First-principles data

LuHfNO2 [Pmma] / GGA-PBEsol / atomic volume 13.2 A^3/atom
Mg5Co9P7 [P-6], uniaxial [0001] strain of +1% / GGA-PBEsol / atomic volume 12.2 A^3/atom
CuZrO3 [R3] / WC (remark: not the ground state) / net magnetic moment μ 0.00 μ_B/atom
Zn4S3O [Cm] / GGA-PBE / effective mass of electrons 0.17 m_0
face-centered cubic Pd, (110) plane strained biaxially by -3% / MEAM (force field) / strain energy per atom 21.22 meV atom⁻¹ / avg. in-plane stress (+ = tension) -7.745 GPa
CaCuVF6 [P-31c] / PBE+U / net magnetic moment μ 0.22 μ_B/atom
ScGdCuO4 [Cmcm] / MACE-MPA-0 (machine-learned potential) / atomic volume 12.2 A^3/atom
Na2Bi2S3Se [Imm2], uniaxial [010] strain of -2.4% / PET-OMat-S (machine-learned potential) / atomic volume 24.5 A^3/atom
high-temperature clinoenstatite (MgSiO3) [C2/c], +1.5% biaxial strain in the (001) plane / PET-MAD-S 1.6 (machine-learned potential) / strain energy per atom 2.828 meV atom⁻¹ / avg. in-plane stress (+ = tension) 2.767 GPa
cubic AlN [F-43m], (111) plane strained biaxially by +1% / PET-OMAD-S (machine-learned potential) / atomic volume 10.7 A^3/atom [experiment: unstrained AlN (P63mc): volume 10.43 Å³/atom (diffraction)]
AlSn2N [P63/mmc], with the lattice vectors of InSn2N / GGA-PBE / calculated E_gap 0.00 eV
Sr2NiTeO6 [I4/m], uniaxial [001] strain of +1% / r²SCAN (remark: not the ground state) / largest local magnetic moment (spin contribution) 1.667 μB